DFT results

Formula	Space group	Case	Theory	Result	measured
barium tantalum titanium oxide Ba<sub>3</sub>TaTi<sub>2</sub>O<sub>9</sub>	No. 65	-1% axial strain in the [001] direction	DFT-PBEsol	a 5.687 angstrom; b lattice parameter 17.06 angstrom; lattice constant c 3.971 angstrom; ρ 7.179 g cm⁻³; average nearest-neighbor distance ⟨d<sub>NN</sub>⟩ 2.150 angstrom; minimum first-shell coordination distance d<sub>min</sub> of Ti 1.985 angstrom	-
gold lead oxide AuPbO<sub>2</sub>	No. 194	-	DFT-PBE	a 3.757 angstrom; lattice constant c 12.44 angstrom; ρ 9.524 g cm⁻³; average nearest-neighbor distance ⟨d<sub>NN</sub>⟩ 2.107 angstrom; minimum first-shell coordination distance d<sub>min</sub> of O 1.997 angstrom; maximum first-shell bond length around oxygen 1.997 angstrom	-
molybdenum tantalum arsenide MoTaAs<sub>3</sub>	No. 12	-1% axial strain in the [100] direction	DFT-PBE	a 13.36 angstrom; b lattice parameter 3.358 angstrom; lattice constant c 9.731 angstrom; ρ 9.129 g cm⁻³; average nearest-neighbor distance ⟨d<sub>NN</sub>⟩ 2.560 angstrom; minimum first-shell coordination distance d<sub>min</sub> of Mo 2.530 angstrom	-
sodium tin phosphide NaSnP	No. 186	-	DFT-PBEsol	a 3.865 angstrom; lattice constant c 11.64 angstrom; ρ 3.809 g cm⁻³; average nearest-neighbor distance ⟨d<sub>NN</sub>⟩ 2.711 angstrom	a = 3.882, c = 11.68 Å (298 K, powder XRD)